NaErP₂S₆ [P-31c] / r2SCAN+rVV10 / V/N 23 Å³/atom
ZrAuZn [P63/mmc] / DFT (r2SCAN) / modulus of rigidity 31 GPa / E-modulus 87 GPa
Ba(AsF₆)(BF₄) [Pnma] / DD-r2SCANH with spin-orbit coupling / DD-r2SCANH minimum direct gap minus fundamental gap 0.00 eV
ZrAgCd [P6₃/mmc] / hybrid DFT (HSE06) / calculated bandgap energy 0.0 eV
Bi2Si3O9 [P63/m] / hybrid DFT (HSE06) / calculated minimum vertical gap between the valence and conduction bands 5.27 eV / density 5.45 g/cm³ / energy relative to the most stable decomposition products 6 meV/atom
SrGaO(BO3) [Pnma] / DFT (r2SCAN) / depth of the hole polaron level 2.73 eV / E_ST (hole) 1.022 eV
BaSn(BO₃)₂ [R-3] / r2SCAN, averaged at 300 K, over all directions / average hole effective mass 5.51 m_e
ordered Ba₀.₅Sr₀.₅O₂ [Cmmm] / r2SCAN+rVV10 / density 5.28 g/cm³ / energy relative to the most stable decomposition products 35 meV/atom / atomisation energy per atom 4.73 eV atom⁻¹
SrAg₂GeSe₄ [I-4] / hybrid DFT (HSE06) / net spin moment 0.0 μB per atom
Ba₃Te₂O₉ [P6₃/mmc] / hybrid DFT (HSE06) / calculated minimum vertical gap between the valence and conduction bands 4.54 eV / calculated E_g^SOC 4.55 eV
MgScAlO₄ [R3m] / r2SCAN+rVV10 / incompressibility 183 GPa; vs experiment: MgScAlO4 (rhombohedral YbFe2O4-type layered, R-3m): bulk modulus 143 GPa (300 K, high-pressure synchrotron powder XRD)
tetragonal strontium molybdate(VI) / a search for hops corrected in HSE06 (with a learned potential, which alone relaxed some or all structures) / HSE06 migration barrier of interstitial Cu along the lowest-energy path 0.958 eV
Ni7Al16SnO32 [Cm] / r2SCAN+U / formation enthalpy -2.7 eV atom⁻¹
magnesium difluoride (MgF₂) [Pbca] / DFT (r2SCAN) / modulus of rigidity 52 GPa / E-modulus 132 GPa; vs experiment: MgF2 (P42/mnm): shear modulus 53.9 GPa, Young's modulus 142 GPa (293 K)
LuYO₂(O₂) [Cm] / DFT (r2SCAN) / V/N 12 Å³/atom
Sr₃GeN₃ [R-3] / DFT (r2SCAN) / V/N 19 Å³/atom
CaYCuSe₃ [Cmcm], (001) face / DFT (r2SCAN) / surface formation energy 0.5 J/m2
YPdAu₂ [Pmmn] / DFT (r2SCAN) / net spin moment 0.0 μB per atom
HgInPSe [Pmn2₁] / r2SCAN+rVV10 / average surface energy of the equilibrium crystal shape 0.47 J/m2 / largest {hkl} Wulff area fraction 37 % / equilibrium morphology flatness 1.63
SrLa₂Ta₂N₆ [I4/mmm], (101) face / DFT (r2SCAN) / surface formation energy 1.2 J/m2
PtCuSn₂ [P-3m1], (02-21) face / DFT (r2SCAN) / surface formation energy 1.0 J/m2
trinickel bis(arsenate) (Ni₃(AsO₄)₂) [P2₁/c] / r2SCAN+U (remark: the magnetic order is undecided) / site magnetic moment (max.) 1.71 μB / J_s 0.16 T / energy of the lowest non-ferromagnetic order relative to the ferromagnetic state -12 meV per magnetic atom
In₂GeSe [I-42d] / r2SCAN+rVV10 / incompressibility 51 GPa
Pd₄ZnIn₃ [P4/mmm] / DFT (r2SCAN) / formation enthalpy -0.6 eV atom⁻¹
Y2Mo3Si4 [Pnma] / DFT (r2SCAN) / density 6.34 g/cm³ / energy relative to the most stable decomposition products -67 meV/atom / atomisation energy per atom 5.56 eV atom⁻¹ / density of states at the Fermi level 0.28 per eV per atom
NdFe2Ge2 [I4/mmm] / DFT (r2SCAN) (remark: 4f moments left out) / site magnetic moment (max.) 2.82 μB / J_s 0.71 T / absolute DOS spin polarization at E_F 28 % / energy of the lowest non-ferromagnetic order relative to the ferromagnetic state 22 meV per magnetic atom; vs experiment: saturation moment per atom 0.64 μB (in a saturating field, along c, 2 K, SQUID magnetisation at 55 kOe)
ZnGa2GeN4 [I-42m] / DFT (r2SCAN) / (001) surface energy (lowest-energy termination) 2.003 J/m2
Sr2CeNb2N6 [I4/mmm] / DFT (r2SCAN) / net spin moment 0.0 μB per atom
CdAl₄Sb₄S [R3m] / DFT (r2SCAN) / high-frequency dielectric constant ε_∞ (r2SCAN) 9.19
wurtz-kesterite Li₂ZnSnS₄ / DD-RSH-CAM / calculated DD-RSH-CAM band gap 4.23 eV; vs experiment: band gap 2.87 eV (powder, diffuse reflectance)
Sr3W2N6 [I4/mmm] / hybrid DFT (HSE06) / calculated bandgap energy 0.0 eV
RbHf₂(AsO₄)₃ [R-3c] / DFT (r2SCAN) / density 4.88 g/cm³ / energy relative to the most stable decomposition products -41 meV/atom / atomisation energy per atom 5.43 eV atom⁻¹